Mo3 Re1 S4 Se4 (space group No. 156), under 1 GPa by PBE+D3(BJ) => mean atomic volume 17.9 Å3/atom
Hf1 O8 Sn3 (space group No. 47), under 1.5 GPa by DFT (PBE) => calculated minimum direct band gap 1.038 eV
orthorhombic NiGe (space group No. 62), (001)-plane biaxial strain: -2.4% by DFT (PBEsol) => mean atomic volume 12.9 Å3/atom [lab value: unstrained NiGe (Pnma): volume = 13.40 Å³/atom (diffraction)]
N2 Nb1 Ta1 (space group No. 25) by DFT (PBE) => density of states within about 0.4 eV of the Fermi energy 0.087 states/eV per atom
Bi1 K2 Nb1 O6 (space group No. 225) by DFT (PBEsol) => mean atomic volume 13.5 Å3/atom
Li3 Ni2 O6 Sb1 (space group No. 12) by DFT (r2SCAN) => magnetic moment per atom 0.33 Bohr magnetons per atom
AlIn2Ga3N6 (space group Cm) by GFN1-xTB (tight binding) => mean atomic volume 14.1 Å3/atom
Bi2 O5 Pb2 (space group No. 14) by SCAN (remark: doubtful) => electron band mass 1.14 m0
Ge4 Pd3 Pt1 (space group No. 6) by DFT (PBE) => density of states within about 0.2 eV of the Fermi energy 0.315 states/eV per atom
Te2 Ti1, 2D sheet by DFT-LDA (remark: doubtful) => density of states within about 0.2 eV of the Fermi energy 0.486 states/eV per atom
Cr2 O3 (space group No. 167), (10-10)-plane biaxial strain: -1% by DFT (r2SCAN) => lattice parameter c 13.53 angstrom, crystal density 5.268 g/cm^3, average nearest-neighbor distance 1.955 angstrom, d_min(O–first shell) 1.953 angstrom, maximum distance from O to its first-shell neighbors 2.016 angstrom, ε_⊥ (normal to the (10-10) plane) 0.971 % [lab value: unstrained Cr2 O3 (corundum, R-3c): c = 13.587 Å (298 K); unstrained Cr2 O3 (hexagonal, R-3c): density = 5.2 g/cm³ (listed as specific gravity)]
C1 Si11 (space group No. 146) by DFT (r2SCAN) => E_f 0.10 eV per atom